[DFT-r2SCAN] BaZnTi2N4 [Pmma, orthorhombic]: volume = 14.8 Å^3/atom
[DFT-r2SCAN] Lu2O3 [C2/m]: volume = 15.0 Å^3/atom [lab value: Lu2O3 (I213): volume 14.02 Å³/atom (diffraction)]
[DFT-r2SCAN] WMo2N6 [R-3m, rhombohedral]: volume = 9.5 Å^3/atom
[DFT-r2SCAN] Sn5Si [Pma2]: volume = 33.0 Å^3/atom
[r2SCAN+U+rVV10] LaVF7 [P-1, triclinic]: volume = 14.5 Å^3/atom
[DFT-r2SCAN] GdLuY2RuBr5 [P1]: volume = 29.6 Å^3/atom
[DFT-r2SCAN] ScNi2Si3 [I4/mmm, tetragonal]: volume = 14.0 Å^3/atom
[DFT-r2SCAN] Mg2ZnO3 [Imm2]: volume = 11.8 Å^3/atom
[DFT-r2SCAN] MgTi4Fe2 [I4/mmm, tetragonal]: volume = 15.9 Å^3/atom
[DFT-r2SCAN] TaMoCrC [P4/nmm, tetragonal]: volume = 13.1 Å^3/atom
[r2SCAN+U+rVV10] Co2Sb2O5 [P-1, triclinic]: volume = 15.3 Å^3/atom
[DFT-r2SCAN] ZrMn2Ru3 [P-3m1, trigonal]: volume = 15.0 Å^3/atom
[DFT-r2SCAN] Hf2TaO4H4 [P21/m, monoclinic]: volume = 8.7 Å^3/atom
[DFT-r2SCAN] ScCrTe2 [P-3m1, trigonal]: volume = 25.2 Å^3/atom
[r2SCAN+rVV10] Na17Nd11Bi8O36 [Cm, monoclinic]: volume = 15.4 Å^3/atom
[DFT-r2SCAN] CaZnSn2 [R-3m, rhombohedral]: volume = 26.9 Å^3/atom
[DFT-r2SCAN] Sr2TiSiO6 [Pnma, orthorhombic], non-spin-polarized: volume = 13.3 Å^3/atom
[DFT-r2SCAN] Fe8Rh3Pd [I4/mmm]: volume = 12.9 Å^3/atom
[DFT-r2SCAN] Mn3FeGe3 [P2, monoclinic]: volume = 14.1 Å^3/atom
[DFT-r2SCAN] CuTa2O6 [P21/c, monoclinic]: volume = 11.4 Å^3/atom
[DFT-r2SCAN] Sc2MnNi2Ga [P-3m1, trigonal]: volume = 15.0 Å^3/atom
[r2SCAN+U] Ba8Mn3Os4WO24 [R-3m, rhombohedral]: volume = 13.6 Å^3/atom
[DFT-r2SCAN] ZrO2 [P21/m, monoclinic]: volume = 11.8 Å^3/atom [lab value: ZrO2 (P21/c): volume 11.70 Å³/atom (diffraction)]
[r2SCAN+U] TiVO3 [R-3, rhombohedral]: volume = 10.5 Å^3/atom